cadmoindite (cadmium indium sulfide) / HSE06 / calculated electronic band gap 2.24 eV [experimental value: band gap = 2.28 eV (300 K, indirect, absorption)]
molybdenum(VI) oxide (MoO₃) [Pmc2₁] / HSE06 / calculated electronic band gap 3.09 eV [experimental value: MoO3 (α, orthorhombic): band gap = 3.0 eV (bulk, approximate value)]
Li2In3Ge3 [P3m1] / r²SCAN / calculated electronic band gap 0.00 eV
Ga4 K3 Na1 O8 [P2₁] / HSE06 / calculated electronic band gap 4.77 eV
aluminum arsenate (AlAsO₄) [I4₁md] / DD-r²SCANH with spin-orbit coupling / calculated electronic band gap 4.11 eV
Li2CdZnBi2 [P-4m2] / HSE06 / calculated electronic band gap 0.00 eV
Ca2 Mg1 N2 [P2₁/c] / r²SCAN / calculated electronic band gap 1.93 eV
bismuth triborate (BiB₃O₆) [P2₁] / HSE06 / calculated electronic band gap 5.52 eV [experimental value: BiB3O6 (C2): band gap = 4.55 eV (single crystal)]
Rb2ZrAs2 [Ibam] / r²SCAN / calculated electronic band gap 0.94 eV
Cl1 H3 I1 N1 Sn1 [P1] / r²SCAN+rVV10 / calculated electronic band gap 3.06 eV
Mg(OH)Br [P-3m1] / HSE06 / calculated electronic band gap 2.91 eV
tantalum oxynitride (TaON) [Pca2₁] / r²SCANh / calculated electronic band gap 2.85 eV [experimental value: TaON (P21/c): band gap = 2.4 eV (powder, metal-loaded photocatalyst)]
O9 Si4 Sr1 [P-6c2] / HSE06 / calculated electronic band gap 6.27 eV
O6 Pb1 Sr2 Ti1 [P2₁/c] / HSE06 / calculated electronic band gap 2.18 eV
Cs2 Ge2 O3 Se2 [P-43m] / HSE06 / calculated electronic band gap 3.53 eV
Cd1 Cu2 Ge1 S2 Te2 [C2] / HSE06 / calculated electronic band gap 1.04 eV